First-principles data

rhombohedral Nb3N2 in R-3c, (10-11)-oriented surface | r2SCAN | work function φ: 3.3 eV
MgZn2-type TiZn2, (20-21)-oriented surface | PBEsol | surface formation energy: 1.8 J m⁻²
tetragonal BaCr2As2 in I4/mmm, (001)-oriented surface | r2SCAN | work function φ: 1.4 eV
KMgAs in P4/nmm | diffusion Monte Carlo on cohesion (with LDA's fixed nodes) | E_coh (DMC): 2.61 eV atom⁻¹
orthorhombic MnPd5 in Cmmm | r2SCAN | theoretical density: 10.92 g/cm^3 | E_compound − E_competing phases: -6 meV/atom | E_coh: 4.22 eV atom⁻¹ | electronic DOS g(EF): 0.71 per eV per atom
Ta2BC in Cmcm | r2SCAN | modulus of rigidity: 179 GPa | tensile modulus: 449 GPa
tetragonal PtSnSi in P4/nmm | r2SCAN+rVV10 | total magnetic moment per atom: 0.0 Bohr magnetons per atom
triclinic C6H4P4N2F8 in P-1 | r2SCAN+D4 | calculated E_gap: 4.4 eV
O3-sodium cobalt oxide, treated as non-magnetic | r2SCAN+U | modulus of rigidity: 107 GPa | tensile modulus: 262 GPa
tetragonal FeWO4Cl in P4/nmm | r2SCAN+U+rVV10 | largest atomic magnetic moment: 3.94 Bohr magnetons | magnetic polarization J: 0.00 T | energy of the lowest non-ferromagnetic order relative to the ferromagnetic state: -32 meV per magnetic atom
monoclinic As2Cl in C2/m, (001)-oriented surface | r2SCAN+rVV10 | surface formation energy: 0.2 J m⁻²
monoclinic Rb3Hg4Bi2 in C2/m | PBEsol | K0: 18 GPa
TiPt8 in I4/mmm, (301) surface | r2SCAN | surface formation energy: 1.9 J m⁻²
beta-ferric molybdate | r2SCAN+U | formation energy from the elements: -1.9 eV atom⁻¹; vs experiment: Fe2Mo3O12 (P21/c): formation enthalpy -2937 kJ/mol
cubic Sr6ZrO8 in Fm-3m | r2SCAN+rVV10 | modulus of rigidity: 60 GPa | tensile modulus: 149 GPa
anti-bixbyite magnesium nitride | HSE06 | calculated minimum direct band gap: 2.75 eV; vs experiment: band gap 2.8 eV
alpha-TeO2 in P41212 | diffusion Monte Carlo on cohesion (with LDA's fixed nodes, against r2SCAN+rVV10) | ΔE_coh (DMC − DFT): -0.32 eV atom⁻¹
orthorhombic LaNiCd in Cmcm | r2SCAN | theoretical density: 7.63 g/cm^3 | E_compound − E_competing phases: 19 meV/atom | E_coh: 3.55 eV atom⁻¹ | electronic DOS g(EF): 0.63 per eV per atom
tetragonal Fe7Ga in I4/mmm | r2SCAN | modulus of rigidity: 60 GPa | tensile modulus: 161 GPa
PtIn2 in Fm-3m | the RPA on a second structure type (on r2SCAN's orbitals) | relative energy of the rutile phase in the random-phase approximation: 219 meV/atom | absolute value of the energy difference ΔE with respect to the rutile-type polymorph in the random-phase approximation: 219 meV/atom
tetragonal Pt4SeS3 in P-4m2 | HSE06 | calculated E_gap: 1.6 eV
NiIrSi in Pnma | r2SCAN | K0: 250 GPa
trigonal YCrTeO6 in P-31c | r2SCAN (remark: not an altermagnet) | current spin polarization P (maximized over direction): 0.00 % | largest altermagnetic band splitting: 0.00 eV | mean altermagnetic band splitting: 0.000 eV
monoclinic YSc3O6 in P2_1/m | r2SCAN | modulus of rigidity: 91 GPa | tensile modulus: 235 GPa
orthorhombic Zr3NiO in Cmcm, (001)-oriented surface, treated as non-magnetic | PBEsol | surface formation energy: 2.0 J m⁻²
Mn3FeAl4 in P4/mmm | PBEsol+DMFT at 600 K with a fixed double counting | magnetic-ion contribution to the states at the poorer edge of the DMFT gap (0 if there is no gap or a wide band sets it): 0.00 % | average long-lived magnetic moment of the Mn atoms from DMFT: 2.55 Bohr magnetons
rhombohedral Ti2NbMo2 in R-3m | PBEsol+DMFT at 600 K with a fixed double counting, paramagnetic | DMFT bandgap Eg in the PM phase: 0.0 eV | DMFT mass enhancement 1/Z: 1.10 | DMFT Sommerfeld coefficient per mole of formula units: 17.6 mJ/(mol K²) | largest DMFT instantaneous on-site magnetic moment (z component): 1.74 Bohr magnetons | max. long-lived local moment mz (DMFT, PM phase): 0.20 Bohr magnetons
rhombohedral YZnPO in R-3m | AFQMC on cohesion (with the RPA's size correction) | auxiliary-field QMC cohesive energy E_coh: 5.01 eV atom⁻¹ | correlation fraction of the cohesive energy (E_coh^corr/E_coh): 34 %
Mg2Pt3Sn2 in P-4m2 | r2SCAN | total magnetic moment per atom: 0.0 Bohr magnetons per atom
triclinic Sb16Se21S3 in P-1 | r2SCAN+rVV10 | formation energy from the elements: -0.3 eV atom⁻¹
BaAgTeF in P4/nmm | r2SCAN+rVV10 | K0: 49 GPa
trigonal FeCo3Al2 in P-3m1 | r2SCAN | theoretical density: 7.02 g/cm^3 | E_compound − E_competing phases: 26 meV/atom | E_coh: 4.75 eV atom⁻¹ | electronic DOS g(EF): 0.34 per eV per atom